Calculated properties

At the DFT-PBEsol level, BaMg₁₁Zn intermetallic (P1̄, triclinic) shows a density of states within about 0.4 eV of the Fermi level of 0.466 states/eV per atom.
According to DFT (r2SCAN), tantalum-site zirconium in D022 Al₃Ta (on 1 of 9 sublattice sites) has a density of states within about 0.4 eV of the Fermi level of 0.185 states/eV per atom.
According to GAM, Hf2IrAl3 (P63/mmc) has a density of states within about 0.4 eV of the Fermi level of 0.802 states/eV per atom.
At the HSE06+D3(BJ) level, ordered Mo₀.₂₅W₀.₇₅Te₂ (Pm, monoclinic) shows a density of states within about 0.4 eV of the Fermi level of 0.188 states/eV per atom.
At the optB88-vdW level, hafnium-site tungsten (site 3 of 3) in VHf₆CN₆ (I4/mmm, tetragonal) (16.7% W doping) shows a density of states within about 0.4 eV of the Fermi level of 0.445 states/eV per atom.
At the DFT-PBEsol level, a neutral aluminum monovacancy (8-fold site) in Ca₂ScPt₄Al₃ intermetallic (P4̄m2, tetragonal) (30 atoms/cell) shows a density of states within about 0.4 eV of the Fermi level of 0.493 states/eV per atom.
According to mTASK, yttrium-site lanthanum in CaYSn₂ intermetallic (P4/mmm, tetragonal) (10% La doping) has a density of states within about 0.4 eV of the Fermi level of 0.479 states/eV per atom.
At the r2SCAN+rVV10 level, aluminum-site iron in L12 Al₃Ti (Pm3̄m, cubic) (on 1 of 24 sublattice sites) shows a density of states within about 0.4 eV of the Fermi level of 0.468 states/eV per atom, a spin polarisation near the Fermi level of -4.73 % and a largest spin moment on one atom of 2.456 μB.
According to DFT (r2SCAN), ordered PdBiTe₀.₂₅Se₀.₇₅ (R3, rhombohedral) has a density of states within about 0.4 eV of the Fermi level of 0.399 states/eV per atom and an energy of mixing from PdBiSe and PdBiTe in the P213 structure of 8.210 meV/atom.
At the hybrid DFT (HSE06) level, a neutral selenium monovacancy (site 2 of 2) in Y₈C₃Se₄O (R3̄m, rhombohedral) (32 atoms/cell) shows a density of states within about 0.4 eV of the Fermi level of 0.260 states/eV per atom.
At the DFT-PBEsol level, Ba₂Sr₃Al₅Sn intermetallic (P6̄m2, hexagonal) shows a density of states within about 0.4 eV of the Fermi level of 0.421 states/eV per atom.
At the HSEsol level, AlB2-type MnB₂ shows a density of states within about 0.4 eV of the Fermi level of 0.070 states/eV per atom and a largest spin moment on one atom of 3.486 μB. Measurements on it find an ordered moment of 2.6 μB (powder, for Mn, neutron diffraction).
According to hybrid DFT (HSE06), zinc-site gallium (site 1 of 5) in FeZn₁₃ intermetallic (C2/m, monoclinic) (7.69% Ga doping) has a density of states within about 0.4 eV of the Fermi level of 0.186 states/eV per atom.
At the DFT (r2SCAN) level, the scandium iron tin oxide ScFe₂SnO₆ (R3, rhombohedral) (remark: doubtful: the run may have ended in a false, metastable or unconverged electronic or spin state) shows a density of states within about 0.4 eV of the Fermi level of 0.433 states/eV per atom, a spin polarisation near the Fermi level of -33.63 % and a largest spin moment on one atom of 3.793 μB.
At the HISS level, ordered Mn₃Ge₀.₅Si₀.₅ (Pm3̄, cubic) (remark: doubtful: the result may owe much to the strain of another method's geometry) shows a density of states within about 0.4 eV of the Fermi level of 0.337 states/eV per atom, a spin polarisation near the Fermi level of -57.05 % and a largest spin moment on one atom of 3.726 μB.
At the TM level, a neutral molybdenum antisite on the vanadium site (site 1 of 2) in vanadium rhenium molybdenum sulfide V₂ReMoS₈ (Pmm2, orthorhombic) (24 atoms/cell) shows a density of states within about 0.4 eV of the Fermi level of 0.204 states/eV per atom.
At the DFT-PBEsol level, niobium-site hafnium (site 2 of 2) in ordered Ta₀.₆₂₅Nb₀.₃₇₅C (R3̄m, rhombohedral) (11.1% Hf doping) shows a density of states within about 0.4 eV of the Fermi level of 0.322 states/eV per atom.
According to DFT (r2SCAN), a neutral lanthanum monovacancy in LaYPd₂ intermetallic (P4/mmm, tetragonal) (32 atoms/cell) has a density of states within about 0.4 eV of the Fermi level of 0.643 states/eV per atom.
At the DFT-PBEsol level, calcium-site barium (next to 6 Au and 2 Pd) in Ca₆PdAu₅ intermetallic (C2/m, monoclinic) (on 1 of 18 sublattice sites) shows a density of states within about 0.4 eV of the Fermi level of 0.554 states/eV per atom.
According to optB86b-vdW, the zirconium silicide Zr₂Si (I4/mcm, tetragonal) has a density of states within about 0.4 eV of the Fermi level of 0.601 states/eV per atom.
According to optB88-vdW, gold-site mercury (next to 4 In and 4 Sb) in gold indium bismuth antimonide Au₃In₃BiSb₂ (P3m1, trigonal) (on 1 of 12 sublattice sites) has a density of states within about 0.4 eV of the Fermi level of 0.413 states/eV per atom.
According to rVV10, molybdenum-site bismuth in A15 AlMo₃ (Pm3̄n, cubic) (16.7% Bi doping) has a density of states within about 0.4 eV of the Fermi level of 0.824 states/eV per atom.
At the hybrid DFT (HSE06) level, the scandium silicide Sc₃Si₅ (P6̄2m, hexagonal) shows a density of states within about 0.4 eV of the Fermi level of 0.274 states/eV per atom.
At the r2SCAN+SOC level, a neutral As vacancy (site 2 of 2) in La6As3TeSe2 (P-1) (36-atom cell) shows a density of states within about 0.4 eV of the Fermi level of 0.474 states/eV per atom.